Computed values

When Hf₂N₃V (P-3m1, #164) is calculated with MACE-MPA-0 (machine-learned potential), the volume is 11 Å³/atom.
When yttrium phosphide (Fm-3m, #225) is calculated with optB86b-vdW, the volume is 22 Å³/atom. In experiments on it, the volume is 22.69 Å³/atom (diffraction).
We ran DFT (LDA) on CdHg₂Te₃ (C2, #5) (+3% strain applied along the [100] axis) and found that its volume is 30 Å³/atom.
We ran DFT-PBEsol on T2-phase sodium niobate and found that its volume is 12 Å³/atom. As measured, NaNbO3 (Pbcm) has a volume of 11.89 Å³/atom (diffraction).
We ran DFT-PBE on CrFeLi₂O₄ (I-4m2, #119) and found that its volume is 9 Å³/atom.
We ran PBE+D3(BJ) on Pt₂Se₄Te₂V (P-3m1, #164) and found that its volume is 22 Å³/atom.
We ran DFT-PBE on Mo₂W (P-3m1, #164) (+3% strain applied along the [0001] axis) and found that its volume is 16 Å³/atom.
When alpha-sodium hexafluoroarsenate is calculated with DFT (LDA), the volume is 11 Å³/atom.
When Al3PN2 (Cmc21) (-1.5% uniaxial strain along [001]) is calculated with CHGNet 0.3.0 (machine-learned potential), the volume is 13 Å³/atom.
We ran DFT-PBEsol on W3Hf5Si6Ge2 (Pmm2) (-1.2% uniaxial strain along [010]) and found that its volume is 16 Å³/atom.
When FeNi₂O₄ (Fd-3m, #227) ((001) biaxial strain, ε = +1.5%) is calculated with MACE-MPA-0 (machine-learned potential), the volume is 11 Å³/atom.
We ran SevenNet-l3i5 (machine-learned potential) on SnGeSeTe (P4mm) and found that its volume is 29 Å³/atom.
We ran PET-OMAD-S (machine-learned potential) on O₅TiW (Amm2, #38) ((001) biaxial strain, ε = +1.2%) and found that its volume is 13 Å³/atom.
We ran DFT-PBE on Al₃MnNi₄ (Im-3m, #229) and found that its volume is 12 Å³/atom.
We ran DFT-PBE on hafnium germanate (I4₁/a, #88) and found that its volume is 11 Å³/atom. Experimentally, HfGeO4 (I41/a) has a volume of 10.34 Å³/atom (diffraction).
When B19 PtTi is calculated with DFT-PBEsol, the volume is 15 Å³/atom. When PtTi (Pm-3m) is measured, the volume is 16.26 Å³/atom (diffraction).